Calculated properties

Calculations on Cu3IrZn8 in Pm-3m with hybrid DFT (HSE06) yield a calculated band gap of 0.00 eV.

Calculations on beta-zirconium monosilicide with OFR2 yield a N(E) within ~0.2 eV of EF of 0.273 states/eV per atom and an average Fermi velocity of 4.790 10⁵ m/s.

With SevenNet-l3i5 (machine-learned potential), we obtain for Mn5Au in P-62m an average volume per atom of 15.0 A^3/atom.

Calculations on pyrite-type magnesium dioxide with hybrid DFT (HSE06) yield an average volume per atom of 9.4 A^3/atom.

Calculations on SrMgSi in Pnma (uniaxially strained by -1% along [100]) with PET-MAD-S 1.6 (machine-learned potential) yield a strain-induced change in total energy of 0.743 meV/atom and a uniaxial normal stress (compression negative) of -0.931 GPa.

With DFT (r2SCAN), we obtain for MnIr3 in I4/mmm (spins up-up-down) a calculated band gap of 0.00 eV.

With DFT (r2SCAN), we obtain for Cs2Zn2SbP in Pmmn a mass density of 4.699 g cm⁻³ and an average nearest-neighbor distance of 2.866 Å.

With PET-OMAD-S (machine-learned potential), we obtain for TlCuSnTe3 in P21/m an average volume per atom of 28.7 A^3/atom.

With PBEsol+DMFT, we obtain for CoAg7 in Fm-3m (at the lattice parameters of CoPd7) a calculated band gap of 0.00 eV.

Calculations on CsKCu2C4 in P4/mmm with DFT (PBEsol) yield an average volume per atom of 25.3 A^3/atom.

With PBEsol+DMFT, we obtain for Fe2Ga in P-3m1 a long-time d-shell moment in the paramagnet (maximum over sites) of 1.883 Bohr magnetons and a maximum instantaneous local moment of a d shell of 2.363 Bohr magnetons.

Calculations on Cd3SSe2 in P3m1 (uniaxially strained by +2.4% along [0001]) with DFT (r2SCAN) yield an average volume per atom of 28.0 A^3/atom.

Calculations on CdB2O3F2 in P31m with r2SCAN+rVV10 yield a calculated band gap of 3.53 eV.

Calculations on CrMnAl2 in P4/mmm with PET-OMat-S (machine-learned potential) yield a lowest zone-centre optic mode frequency (negative when imaginary) of 170.0 cm⁻¹.

Calculations on W4Mo3 in R-3m (+2.4% equibiaxial strain in (0001), other strain components zero) with DFT (r2SCAN) yield an average nearest-neighbor distance of 2.735 Å, a shortest Mo–neighbor distance in the first coordination shell of 2.737 Å and a longest center-to-vertex distance in the Mo coordination polyhedron of 2.797 Å.

Calculations on Pb5Sn2Se2Te5 in R3m (P = 3 GPa) with hybrid DFT (HSE06) yield a calculated band gap of 0.55 eV.

Calculations on V2NbCo3 in P4/mmm with SevenNet-0 (machine-learned potential) (remark: doubtful: it relaxed to a cell whose proportions differ from the given one's by over 8%) yield a lowest zone-centre optic mode frequency (negative when imaginary) of -61.47 cm⁻¹.

With DFT (r2SCAN), we obtain for HgSnBi2 in Pmmn a N(E) within ~0.2 eV of EF of 0.457 states/eV per atom.

Calculations on beta-Si3N4 in P63/m with DFT (PBEsol) yield a lowest zone-centre optic mode frequency (negative when imaginary) of 174.2 cm⁻¹, an average ε∞ of 4.307, a n∞ (orientational average) of 2.075 and a double refraction (ne − no) of 0.019. Measurements on it find an electronic permittivity of 4 and a refractive index of 2.05 (β, at 589 nm, least principal value).

Calculations on Lu2CCl2 in R-3m (uniaxially strained by -2% along [1-100]) with TASK (remark: doubtful) yield a CBM effective mass of 0.50 m0.

Calculations on MnP-type molybdenum monoarsenide with PBEsol+DMFT yield a long-time d-shell moment in the paramagnet (maximum over sites) of 0.155 Bohr magnetons, a maximum instantaneous local moment of a d shell of 1.760 Bohr magnetons and a quasiparticle mass enhancement factor m*/mb of 1.141.

With DFT (PBEsol), we obtain for Fe2AlGe in Pmmm (P4/mmm site ordering, fraction of unlike pairs = 33%) a mass density of 7.675 g cm⁻³ and an average nearest-neighbor distance of 2.442 Å.

With DFT (PBEsol), we obtain for Fe5Ge in Cmmm (remark: doubtful: it relaxed to a cell whose proportions differ from the given one's by over 8%) an average volume per atom of 11.1 A^3/atom.

Calculations on Li3AsSe4 in P-43m with BEEF-vdW (remark: without LO-TO splitting) yield a highest-frequency Γ mode without LO–TO splitting of 543 cm⁻¹.